Computed values

skutterudite CoP3; LAK; cell parameter a 7.777 Å [experiment: a = 7.707 Å (skutterudite, 298 K)]
rock-salt TmTe, 4f states included as valence states; LDA+U; cell parameter a 6.184 Å [experiment: a = 6.353 Å]
trigonal Te (space group #152); BEEF-vdW; cell parameter a 4.668 Å; c-axis length 5.952 Å [experiment: a = 4.45, c = 5.95 Å (hexagonal, helical chains, 295 K)]
rock-salt BaTe (space group Fm-3m); rev-vdW-DF2; cell parameter a 6.998 Å [experiment: a = 7 Å (cF8)]
rock-salt SrTe (space group #225); revPBE+D3; cell parameter a 6.600 Å [experiment: a = 6.65 Å (rock salt)]
La2 O6 S1 (space group #15); B3LYP; cell parameter a 14.537 Å; length of lattice vector b 4.335 Å; c-axis length 8.482 Å; lattice angle β 107.16 deg [experiment: a = 14.349, b = 4.285, c = 8.386 Å (powder, neutron and X-ray diffraction, on the paper's own axes)]
zircon-type YCrO4; SCAN; cell parameter a 7.106 Å; c-axis length 6.228 Å [experiment: a = 7.112, c = 6.251 Å (diffraction)]
chalcopyrite CdGeP2 (space group I-42d); HSEsol; cell parameter a 5.701 Å; c-axis length 10.768 Å [experiment: a = 5.741, c = 10.775 Å (chalcopyrite, 298 K)]
tetragonal BiOBr; PBE0; cell parameter a 3.905 Å; c-axis length 9.169 Å [experiment: a = 3.925 Å (powder)]
Re2Al (space group I4/mmm); LDA; cell parameter a 2.954 Å; c-axis length 9.517 Å [experiment: a = 2.98, c = 9.58 Å (powder)]
K2 O2 (space group #64); rVV10; cell parameter a 6.744 Å; length of lattice vector b 6.970 Å; c-axis length 6.452 Å [experiment: a = 6.736, b = 7.001, c = 6.479 Å (diffraction, on the paper's own axes)]
orthorhombic K3SbS4; PBE+D3; cell parameter a 10.566 Å; length of lattice vector b 11.172 Å; c-axis length 7.627 Å [experiment: a = 10.731, b = 11.279, c = 7.709 Å (powder, 295 K, synchrotron X-ray diffraction, on the paper's own axes)]